Crystal	Symmetry	System	Functional	Remark	Result	expt.
MnBiSbTe4	-	2D form	PBE	-	net spin moment 0.71 μB/atom	-
orthorhombic BaPbTi2O6	Pmm2	-	PBEsol	-	computed smallest valence-to-conduction band gap at the same k-point 2.134 eV	-
trigonal Hf2ZrS3Se3	P3m1	biaxially strained by -0.75% in the (0001) plane	rev-vdW-DF2	-	strain-induced change in total energy 1.257 meV atom⁻¹; average in-plane stress (tensile positive) -0.967 GPa	-
orthorhombic TaWMo2Se8	Pmm2	-	GFN1-xTB (tight binding)	without LO-TO splitting	highest-frequency Γ mode without LO–TO splitting 297 cm^-1	-
monoclinic MgCdZnO3	Cm	biaxially strained by +0.5% in the (001) plane	LDA	-	computed E_g 0.66 eV	-
KBiTe2	R-3m	+1.6% biaxial strain in the (0001) plane, other dimensions held	r²SCAN	-	strain-induced change in total energy 3.959 meV atom⁻¹; average in-plane stress (tensile positive) 1.027 GPa	-
orthorhombic Ti5NiSnGe	Amm2	-	PBE	-	ρ 6.147 g/cc; average nearest-neighbour interatomic distance 2.627 Å; cell parameter a 4.560 Å; b 6.193 Å; c-axis length 9.363 Å; ⟨d_NN⟩ (Ti site, 12-fold coordination) 2.877 Å	-
TaSe2	-	sheet, -1% biaxial strain in its plane	PET-OMat-S (machine-learned potential)	-	lowest optical-branch frequency at the BZ center (negative for an imaginary mode) 137.0 cm^-1	-
Cu2InGaO4	P-3m1	-2.4% uniaxial strain along [1-100]	MACE-MPA-0 (machine-learned potential)	without LO-TO splitting	highest-frequency Γ mode without LO–TO splitting 659 cm^-1	-
trigonal SnSi3C2Ge2	P3m1	(0001) biaxial strain, ε_∥ = +2%, ε_⊥ = 0	LDA	-	average nearest-neighbour interatomic distance 2.082 Å; shortest center-to-vertex distance in the Ge coordination polyhedron 2.301 Å; longest center-to-vertex distance in the Ge coordination polyhedron 2.397 Å	-
rhombohedral InGaO3	R32	-	HSE06@PBE	-	computed E_g 3.22 eV	InGaO3 (β-Ga2O3 type, C2/m): band gap 3.3 eV (approximate)
orthorhombic MgZnSi4O10	Amm2	-	rigid-ion Morse (force field)	doubtful: it relaxed to a cell whose proportions differ from the given one's by over 8%	V/N 10.0 Å³ per atom	-
cubic Mg3Y2Bi4	P-43m	-	MACE-MPA-0 (machine-learned potential)	-	Hill shear modulus 4.44 GPa; Young's modulus (Voigt–Reuss–Hill average) 12.86 GPa; second-order elastic constant C11 59.57 GPa; second-order elastic constant C12 31.98 GPa; second-order elastic constant C44 1.57 GPa; Poisson's ratio from the Hill-averaged bulk and shear moduli 0.448	-
wurtzite indium antimonide	P6_3mc	biaxially strained by -1.5% in the (0001) plane	LDA	without LO-TO splitting	highest-frequency Γ mode without LO–TO splitting 191 cm^-1	unstrained InSb (zincblende, F-43m): highest zone-centre phonon 179.6 cm⁻¹ (300 K, polarized micro-Raman)
orthorhombic ordered Sn0.5Si0.5O2	Cmmm	biaxially strained by +2.4% in the (001) plane	HSE06	-	computed E_g 3.35 eV	-
cubic ordered Ga0.25In0.75N	P-43m	-	PBEsol+D3(BJ)	doubtful	H_V (empirical estimate) 8.744 GPa; polycrystalline longitudinal elastic wave velocity v_l 5.797 km/s; transverse wave speed c_T in a polycrystalline solid 2.903 km/s; Debye temperature from elastic constants 400.3 K	-
B3PSb2	P3m1	+2% biaxial strain in the (0001) plane	PBEsol	-	lattice strain perpendicular to the (0001) planes -0.550 %	-
hexagonal magnesium sulfide	P6_3mc	-	PBE	-	ρ 2.024 g/cc; average nearest-neighbour interatomic distance 2.466 Å; cell parameter a 4.033 Å; c-axis length 32.82 Å; ⟨d_NN⟩ (Mg site, 4-fold coordination) 2.467 Å	MgS (Fm-3m): density 2.66 g/cm³ (calculated from X-ray cell)
Ga3NPAs	P3m1	on the lattice of Al3NPAs	PBEsol	-	average nearest-neighbour interatomic distance 2.158 Å; average Ga-site bond length (first coordination sphere) 2.226 Å	-
orthorhombic Li8SiGeO8	Amm2	-	PBE	-	electron effective mass m* 0.65 m_0	-
Ge3Si3N8	Cc	-0.5% biaxial strain in the (100) plane	HSE06@PBE	-	computed E_g 4.95 eV	-
hexagonal Pb2Hf2P3Cl3	P-6m2	-	r2SCAN+SOC	doubtful	density of states within about 0.2 eV of the Fermi energy 0.515 states/eV per atom	-
tetragonal MnCoNi	I4mm	-	MACE-MPA-0 (machine-learned potential)	-	formation enthalpy 0.02 eV atom⁻¹	-
monoclinic ordered In0.5Sc0.5N	C2/m	-	PBE	doubtful	direction-averaged hole mass m_h (harmonic mean) 0.375 m_0	-
monoclinic PdNi2	C2/c	(010) biaxial strain, ε_∥ = +1.6%, ε_⊥ = 0	PBEsol	-	average nearest-neighbour interatomic distance 2.507 Å; shortest center-to-vertex distance in the Ni coordination polyhedron 2.494 Å; longest center-to-vertex distance in the Ni coordination polyhedron 2.644 Å	-
hexagonal lanthanum oxysulfide	-	-	PBE	-	V/N 19.9 Å³ per atom	volume 19.70 Å³/atom (diffraction)
NaVSe2	R-3m	-	MACE-MPA-0 (machine-learned potential)	-	V/N 21.5 Å³ per atom	-
Li2TaNbO6	C2	-0.75% biaxial strain in the (001) plane	LDA	-	V/N 11.2 Å³ per atom	-
2H-aluminum phosphide	-	-	SevenNet-0 (machine-learned potential)	-	V/N 20.8 Å³ per atom	-
trigonal ScInYN3	P-3m1	-	PBE	-	Debye temperature from elastic constants 584.7 K	-
orthorhombic NbMoRuCo	Pmmm	biaxially strained by +2.4% in the (001) plane	LDA	-	density of states within about 0.2 eV of the Fermi energy 1.174 states/eV per atom; average band velocity magnitude at E_F 4.114 10⁵ m/s	-
orthorhombic lanthanum diantimonide	Cmce	biaxially strained by -2.4% in the (001) plane	PBEsol	-	computed E_g 0.00 eV	unstrained LaSb2 (Cmce): band gap 0 eV (a metal, no gap)